Relaxed structures from a DFT study of Na on Zr's site in ZrO2 (P21/c)

They can include metastable forms and reference structures, such as a clean host or a free molecule. Learned potentials proposed many of the starting structures, and made any amorphous part.

A periodic cell (NaO48Zr23, charge +1), relaxed in HSE06 with forces of up to 0.16 eV/Å left:
72
Lattice="6.0144 -5.2253 -5.2696 6.0144 5.2253 -5.2696 3.4302 0 10.5104" pbc="T T T"
O 8.473 0.818 -7.063
Zr 10.217 -0.245 -6.813
Zr 7.32 2.419 -6.369
O 8.997 -1.874 -5.91
O 10.895 1.263 -5.321
O 6.138 3.809 -5.303
O 6.29 -1.309 -5.156
O 11.414 -1.254 -5.146
O 8.082 1.784 -4.423
Zr 9.847 2.722 -4.186
Zr 4.745 -2.456 -4.146
Zr 9.975 -2.33 -4.133
Zr 6.914 0.201 -3.761
Zr 12.13 0.223 -3.748
O 8.691 -0.862 -3.453
O 7.992 -3.334 -3.377
O 5.353 1.293 -2.778
O 10.554 1.327 -2.745
O 5.236 -3.83 -2.577
O 5.823 -1.304 -2.544
O 10.996 -1.342 -2.527
O 5.662 3.777 -2.463
O 7.982 -3.882 -2.191
O 12.938 0.98 -1.955
O 7.707 0.927 -1.876
O 2.487 0.88 -1.791
Zr 4.204 -0.207 -1.56
Zr 14.606 -0.233 -1.552
Zr 9.382 -0.211 -1.548
Zr 6.471 2.384 -1.172
Zr 6.325 -2.751 -1.105
O 8.183 3.642 -0.904
O 3.063 -1.742 -0.776
O 8.132 -1.673 -0.829
O 10.1 1.281 -0.153
O 4.914 1.276 -0.133
O 5.372 -1.287 0.098
O 10.482 -1.279 0.094
O 7.331 -3.677 0.528
O 12.468 1.644 0.749
O 7.284 1.718 0.72
Zr 8.931 -2.409 1.001
Zr 8.983 2.829 1.062
Na 0.669 0.058 1.46
Zr 6.108 0.227 1.479
Zr 11.204 0.221 1.512
O 7.721 -0.977 1.823
O 7.771 4.267 1.846
O 12.836 -0.966 1.887
O 2.617 -0.881 1.889
O 9.658 -3.884 2.391
O 4.537 1.312 2.458
O 9.627 1.36 2.462
O 4.986 -1.356 2.732
O 10.046 -1.337 2.69
O 10.131 3.889 2.684
O 6.858 0.929 3.361
Zr 8.516 -0.224 3.726
Zr 3.57 -0.254 3.75
Zr 10.676 -2.776 3.992
Zr 5.695 -2.869 4.157
Zr 5.675 2.411 4.158
O 7.339 -1.683 4.501
O 7.23 3.633 4.507
O 9.277 -3.867 5.018
O 9.216 1.206 5.12
O 4.1 1.26 5.081
O 4.55 -1.287 5.351
O 6.42 1.686 6.02
Zr 8.114 2.844 6.344
Zr 5.232 0.2 6.767
O 6.91 -0.938 7.101

A periodic cell (NaO48Zr23, charge +1), relaxed in DD-RSH-CAM with forces of up to 0.16 eV/Å left:
72
Lattice="6.0144 -5.2253 -5.2696 6.0144 5.2253 -5.2696 3.4302 0 10.5104" pbc="T T T"
O 8.488 0.836 -7.089
Zr 10.215 -0.239 -6.819
Zr 7.321 2.418 -6.37
O 8.988 -1.867 -5.896
O 10.905 1.272 -5.327
O 6.122 3.795 -5.3
O 6.276 -1.315 -5.149
O 11.402 -1.247 -5.136
O 8.101 1.752 -4.457
Zr 9.847 2.711 -4.198
Zr 4.739 -2.455 -4.147
Zr 9.976 -2.32 -4.13
Zr 6.919 0.198 -3.764
Zr 12.137 0.227 -3.748
O 8.003 -3.37 -3.373
O 8.683 -0.876 -3.434
O 5.368 1.289 -2.788
O 10.566 1.328 -2.756
O 5.248 -3.827 -2.577
O 5.813 -1.304 -2.538
O 10.984 -1.339 -2.519
O 5.645 3.767 -2.451
O 7.99 -3.881 -2.19
O 12.941 0.985 -1.963
O 7.716 0.941 -1.895
O 2.499 0.898 -1.812
Zr 4.2 -0.205 -1.564
Zr 9.378 -0.21 -1.548
Zr 14.597 -0.238 -1.548
Zr 6.479 2.381 -1.171
Zr 6.329 -2.741 -1.104
O 8.186 3.64 -0.883
O 3.049 -1.721 -0.759
O 8.126 -1.658 -0.813
O 10.115 1.283 -0.161
O 4.93 1.277 -0.142
O 5.362 -1.29 0.101
O 10.47 -1.279 0.101
O 7.33 -3.67 0.527
O 12.476 1.637 0.732
O 7.291 1.709 0.709
Zr 8.926 -2.401 1.003
Zr 8.977 2.832 1.063
Na 0.653 0.047 1.46
Zr 6.111 0.23 1.479
Zr 11.209 0.225 1.508
O 7.716 -0.98 1.835
O 12.833 -0.97 1.894
O 2.6 -0.904 1.909
O 7.765 4.263 1.859
O 9.672 -3.875 2.382
O 4.551 1.315 2.451
O 9.642 1.365 2.452
O 4.975 -1.352 2.742
O 10.036 -1.329 2.7
O 10.118 3.898 2.692
O 6.865 0.937 3.348
Zr 8.509 -0.224 3.727
Zr 3.571 -0.259 3.761
Zr 10.675 -2.771 3.987
Zr 5.7 -2.87 4.154
Zr 5.677 2.411 4.154
O 7.332 -1.675 4.512
O 7.221 3.636 4.517
O 9.287 -3.869 5.008
O 9.232 1.2 5.108
O 4.111 1.26 5.072
O 4.539 -1.285 5.36
O 6.427 1.674 6.003
Zr 8.104 2.839 6.346
Zr 5.233 0.202 6.77
O 6.902 -0.946 7.115
